Simulation summary

At the GGA-PBEsol level, the (101) surface plane of BaCu2As2 (I4/mmm) (t_film = 7.9 Å) shows a vacuum work function of 4.41 eV. According to DFT-LDA, a sheet of 1T-TiSe2 (P-3m1) (4 layers) has a vacuum work function of 5.62 eV. According to vdW-DF-cx, an ultrathin sheet of PdNb2S6 (C2/m) (2 monolayers) has a vacuum work function of 5.70 eV. At the GGA-PBEsol level, the (001) surface of B20 NiSi (P213) (6.7 Å film) shows a vacuum work function of 4.67 eV. As measured, NiSi (Pnma) has a work function of 4.7 eV. At the GGA-PBEsol level, the (001) surface plane of Ru (Fm-3m) (t_film = 9.4 Å) shows a vacuum work function of 4.99 eV. In the lab, Ru (P63/mmc) shows a work function of 5.52 eV ((001) face, macroscopic work function). According to r²SCAN, S-site Bi (next to 1 Nb and 2 W) in a sheet of NbW2S6 (on 1 of 30 sublattice sites) (remark: doubtful) has a vacuum work function of 5.84 eV. At the DFT-LDA level, a (0001) slab of Pb3Sn (thickness ≈ 11 Å) shows a vacuum work function of 4.17 eV. At the GGA-PBE level, the (001) surface plane of FeB-type TiSi (Pnma) (t_film = 7.5 Å) shows a vacuum work function of 4.06 eV. At the revPBE level, a (001) slab of FeB (thickness ≈ 8 Å) shows a vacuum work function of 4.61 eV. At the RPBE level, the (10-10) surface plane of hexagonal close-packed Zn (t_film = 6.8 Å) shows a vacuum work function of 4.13 eV. Measurements on Zn (P63/mmc) find a work function of 4.26 eV. According to PBE+D2, the (001) surface plane of rutile-type RuO2 (t_film = 7.7 Å) has a vacuum work function of 4.29 eV. Experimentally, RuO2 (P42/mnm) has a work function of 4.9 eV. According to GGA-PBEsol, the (001) surface plane of alpha-Sr2CrO4 (t_film = 6.4 Å) has a vacuum work function of 2.64 eV. According to rSCAN, the (10-10) surface plane of WN (P6_3mc) (t_film = 10.1 Å) has a vacuum work function of 4.95 eV. As measured, WN (phase not stated) has a work function of 5 eV. At the DFT-LDA level, the (110) surface plane of CsCl-type FeAl (t_film = 8.3 Å) shows a vacuum work function of 4.81 eV. According to GGA-PBEsol, the (100) surface plane of Ag2NiSn (Pmn2_1) (t_film = 4.6 Å) has a vacuum work function of 4.43 eV. At the GGA-PBE level, the (110) surface plane of NbP (I4_1md) (t_film = 3.5 Å) shows a vacuum work function of 4.17 eV. According to r²SCAN, the (001) surface plane of MnP-type IrSi (Pnma) (t_film = 9.4 Å) has a vacuum work function of 4.84 eV. Measurements on IrSi (Pnma) find a work function of 5.08 eV (photoemission in UHV). According to GGA-PBE, the (10-10) surface of delafossite PdCoO2 (R-3m) (6.6 Å film) has a vacuum work function of 5.00 eV. Measurements on PdCoO2 (R-3m) find a work function of 7.8 eV (single crystal, (0001) face, scanning tunnelling microscopy). According to r²SCAN, a (001) slab of CuAsS (thickness ≈ 11 Å) has a vacuum work function of 4.96 eV. At the DFT-LDA level, the (10-11) surface of Mg3Cd (P63/mmc) (11.0 Å film) shows a vacuum work function of 3.99 eV. At the DFT-LDA level, an ultrathin sheet of TiSTe (P3m1) (1 ML) shows a vacuum work function of 5.29 eV. According to PW91, the (010) surface of CuAl2 (Cmmm) (17.4 Å film) has a vacuum work function of 4.46 eV. According to GGA-PBEsol, In-site Pb in a sheet of InGaSSe (on 1 of 9 sublattice sites) (remark: doubtful) has a vacuum work function of 4.58 eV. At the r²SCAN level, the (110) surface plane of RuIr (P4/mmm) (t_film = 7.6 Å) shows a vacuum work function of 5.29 eV. According to rev-vdW-DF2, a sheet of Ni2SbTe2 (P63/mmc) (2 layers) has a vacuum work function of 4.89 eV. According to r²SCAN, the (100) surface plane of PtNiSi2 (Pmn2_1) (t_film = 5.3 Å) has a vacuum work function of 4.77 eV. At the r²SCAN level, the (111) surface of Fe (Fm-3m) (7.9 Å film) (remark: doubtful) shows a vacuum work function of 5.19 eV. Measurements on Fe (Im-3m) find a work function of 4.81 eV ((111) face). At the r²SCAN level, the (11-20) surface plane of CoCu (P-6m2) (t_film = 4.9 Å) shows a vacuum work function of 4.44 eV. According to GGA-PBE, the (110) surface plane of B2 PdCu (t_film = 14.7 Å) has a vacuum work function of 5.02 eV. At the r²SCAN level, the (110) surface plane of gamma TiAl (t_film = 8.0 Å) shows a vacuum work function of 4.10 eV. At the PBE+D3(BJ) level, an ultrathin sheet of LiTa2S4 (P-3m1) (2 monolayers) shows a vacuum work function of 5.78 eV. According to r²SCAN, a (10-10) film of PtSb (about 11 Å thick, with Pb for the outermost Sb) has a vacuum work function of 3.94 eV.